| Formula | Space group | System | Theory | Remark | Result | experiment |
|---|---|---|---|---|---|---|
| ordered Sn<sub>0.4</sub>Ge<sub>0.6</sub>S<sub>0.2</sub>Te<sub>0.8</sub> | C2/m | - | r²SCAN | - | formation energy -0.10 eV atom⁻¹ | - |
| Zr3Ir2Cu | P4/mmm | - | MS0 | doubtful: it includes the strain energy of another functional's geometry | formation energy -0.62 eV atom⁻¹ | - |
| rhombohedral As2Ga2S3Te3 | R3m | - | r2SCAN+rVV10 | - | formation energy -0.26 eV atom⁻¹ | - |
| indium(II) telluride (InTe) | Fm-3m | +2.4% strain along [111], no Poisson relaxation | r2SCAN-L | - | computed E<sub>g</sub> 0.00 eV | unstrained InTe (tetragonal TlSe-type, I4/mcm): band gap = 0.4 eV (77 K, scanning tunnelling spectroscopy) |